Simulation summary

TM predicts that bcc W (+1% uniaxial strain along [111]) has a DOS near EF (about ±0.2 eV) of 0.425 states/eV per atom, an average Fermi velocity of 8.080 10⁵ m/s, a polarization-averaged intraband plasma energy of 7.341 eV, an ωp (basal plane) of 7.360 eV, a bare c-axis plasma frequency ωp,c of 7.304 eV and a ρ0λ averaged over transport directions of 8.923 10⁻¹⁶ Ω m². Experiment gives W (Im-3m) a product of resistivity and mean free path of 10.1 10⁻¹⁶ Ω m² (film, by Fuchs' model, Fuchs-Sondheimer fit of resistivity against thickness). Experiment gives unstrained W (Im-3m) a plasma energy of 6.2 eV (295 K, Drude fit), a plasma energy of 7 eV (infrared surface-wave interferometry) and a plasma energy of 6.4 eV.

r2SCAN meta-GGA gives Co₂CaSiSb (I4mm, #107) (+2.4% biaxial strain in the (001) plane, other dimensions held) (remark: without LO-TO splitting) an ω_max(Γ) of 361 cm-1.

HSE06 hybrid DFT gives MoKCs₂F₆ (Fm-3m, #225) a formation enthalpy of -2.83 eV per atom.

DFT (PBEsol) gives ZnCs₄P₂ (R-3m, #166) (-0.8% biaxial strain in the (0001) plane) a strain energy of 0.556 meV atom⁻¹ and an avg. in-plane stress (+ = tension) of -0.276 GPa.

optPBE-vdW gives AlMg₄ (Immm, #71) a formation enthalpy of 0.00 eV per atom.

HSE06 hybrid DFT gives InNb₂ (I4/mmm, #139) an elastic Debye temperature θD of 378.1 K.

DFT (PBEsol) gives Bi2SiO5 (Cmc21) (-3% uniaxial strain along [100]) (remark: without LO-TO splitting) an ω_max(Γ) of 1004 cm-1.

r2SCAN meta-GGA predicts that SrBiAsO6 (P312) (+1.2% biaxial strain in the (0001) plane) has a strain energy of 3.604 meV atom⁻¹ and an avg. in-plane stress (+ = tension) of 3.345 GPa.

r2SCAN+rVV10 gives Ag₂Ca₂SeTeF₂ (P4mm, #99) a volume of 19.2 A^3/atom.

rev-vdW-DF2 predicts that KTlPb2Br6 (R3) has a lowest q = 0 optical phonon frequency ν_opt (minus sign if imaginary) of 29.11 cm-1.

DFT (PBEsol) gives ZnAgNi₂ (P4/mmm, #123) (remark: without LO-TO splitting) an ω_max(Γ) of 256 cm-1.

HSE06 hybrid DFT predicts that WPbSrO₆ (P312, #149) has a theoretical Eg^dir of 2.885 eV.

DFT (PBEsol) predicts that MoWAl (I4mm) has an elastic stiffness constant C13 of 154.5 GPa, an elastic stiffness constant C33 of 306.1 GPa, an elastic stiffness constant C44 of 92.37 GPa, a polarization-averaged intraband plasma energy of 4.826 eV, an ωp (basal plane) of 4.384 eV and a bare c-axis plasma frequency ωp,c of 5.607 eV.

DFT (PBEsol) gives CoTaSi (F-43m, #216) a bulk modulus B0 of 219 GPa.

r2SCAN+D4 gives delafossite AgAlO2 (R-3m) a volume of 10.9 A^3/atom. In the lab, AgAlO2 (P63/mmc) shows a volume of 11.09 Å³/atom (diffraction).

PET-MAD-S 1.6 (machine-learned potential) predicts that GaInPt₅ (P4/mmm, #123) has a lowest q = 0 optical phonon frequency ν_opt (minus sign if imaginary) of 67.75 cm-1.